{"formula": "cubic perovskite PbCsBr3", "xc": "PW91", "volume [A^3/atom]": 43.2, "measured": "volume 40.45 Å³/atom (diffraction)"}
{"formula": "monoclinic Sn2AuCu3Ag2", "sg": "Pm", "xc": "CHGNet 0.3.0 (machine-learned potential)", "remark": "doubtful: it relaxed to a cell whose proportions differ from the given one's by over 8%", "volume [A^3/atom]": 17.3}
{"formula": "EuCdZnP2", "sg": "P3m1", "case": "+3% biaxial strain in the (11-20) plane", "xc": "DFT (PBEsol)", "volume [A^3/atom]": 21.4}
{"formula": "orthorhombic CoSr2GeSi2", "sg": "Fmmm", "xc": "DFT (PBE)", "volume [A^3/atom]": 23.2}
{"formula": "bcc Ni", "xc": "DFT-LDA", "volume [A^3/atom]": 10.2, "measured": "Ni (Fm-3m): volume 10.94 Å³/atom (diffraction)"}
{"formula": "monoclinic Sn3CoMn2O9", "sg": "C2/c", "xc": "PBE+U", "volume [A^3/atom]": 13.3}
{"formula": "tetragonal AlInP2", "sg": "P-4m2", "xc": "r2SCAN meta-GGA", "volume [A^3/atom]": 22.9}
{"formula": "rhombohedral ScGaO3", "sg": "R-3c", "xc": "DFT (PBEsol)", "volume [A^3/atom]": 11.5}
{"formula": "rhombohedral BiTe3", "sg": "R3m", "xc": "PBE+D3(BJ)", "volume [A^3/atom]": 32.4}
{"formula": "rhombohedral Ga2AlScN4", "sg": "R3m", "case": "biaxially strained by +1.6% in the (0001) plane", "xc": "DFT (PBE)", "volume [A^3/atom]": 10.2}
{"formula": "cubic NiFe", "sg": "Pm-3m", "xc": "SevenNet-0 (machine-learned potential)", "volume [A^3/atom]": 11.5, "measured": "NiFe (P4/mmm): volume 11.49 Å³/atom (diffraction)"}
{"formula": "tetragonal BiSrNO2", "sg": "I4/mcm", "xc": "DFT-LDA", "volume [A^3/atom]": 14.8}